Within r2SCAN, K3Nb2V3O14 [P31m] is found to have a mass per unit volume of 3.67 g/cm³ and a cohesive energy Ec of 5.70 eV/atom.

Within at 0 K, PBEsol, LaBiO2Cl2 [P4mm] is found to have a largest clamped electro-optic coefficient of 8.39 pm/V, a largest n³r at constant strain of 103.2 pm/V and a maximum ratio of clamped n³r to the dielectric constant in the field direction of 3.71 pm/V.

Within r2SCAN+rVV10, Bi2SnSr [P4/mmm, #123] is found to have a mass per unit volume of 8.48 g/cm³, a decomposition energy ΔEd (compound minus competing phases) of 80 meV/atom, a cohesive energy Ec of 3.09 eV/atom and a D(EF) of 0.55 per eV per atom.

TlSnF3 [R3m] was studied in G0W0 with spin-orbit coupling, where its computed electronic band gap equals 4.47 eV.

Experiment gives V2O5 (Pmmn) a volume of 12.65 Å³/atom (diffraction). Within r2SCAN+rVV10, vanadium pentoxide (V2O5) [C2/m, #12] is found to have a volume of 13.0 Å^3/atom.

SnNaTeI [Pmm2, #25] was studied in r2SCAN+rVV10, where its decomposition energy ΔEd (compound minus competing phases) equals 30 meV/atom.

CdBaTe2 [I4/mcm, #140] (temperature: 300, carriers: electrons, doping: 19) was studied in strained cells' stresses (r2SCAN+rVV10), where its AMSET input longitudinal modulus equals 69 GPa.

SnOsZrLi [F-43m, #216] was studied in r2SCAN, where its mass per unit volume equals 9.95 g/cm³, its cohesive energy Ec equals 5.08 eV/atom and its D(EF) equals 1.059 per eV per atom.

Within r2SCAN, BeTcSc2 [Fm-3m, #225] is found to have a volume of 16.5 Å^3/atom.

Within r2SCAN+rVV10, ScYS3 [Cmcm, #63] is found to have an electron DOS mass of 0.63 m₀, an electron effective mass in the lightest direction of 0.41 m₀, an effective electron mass mn* in the direction of largest mass of 0.79 m₀, a CB to CB+1 separation ΔE at the CBM k-point of 0.86 eV, a hole DOS mass of 0.72 m₀ and a smallest principal effective mass of holes of 0.34 m₀.

Within a learned potential, at 300 K with vibrations, on a structure that the potential relaxed and DFT didn't, RuRh3As12 [R-3] is found to have a V(300 K) from an ML potential including phonons of 18.87 Å^3/atom.

Within r2SCAN+rVV10, AlGa6Zn [Pm, #6] is found to have a formation energy per atom of 0.03 eV/atom.

ErB2C2 [P4/mbm, #127] was studied in r2SCAN with the coupling to phonons, where its linear specific heat coefficient at the r2SCAN level equals 2.98 mJ/(mol K²).

K2NbO3(OH) [Cm] was studied in r2SCAN, where its volume equals 13.5 Å^3/atom.

Within r2SCAN, Al3Ti2 [Fdd2, #43] is found to have a formation energy per atom of -0.42 eV/atom.

Within LDA, CsAgPb3 [I-4m2] is found to have a net magnetization of 0.00 Bohr magnetons per atom.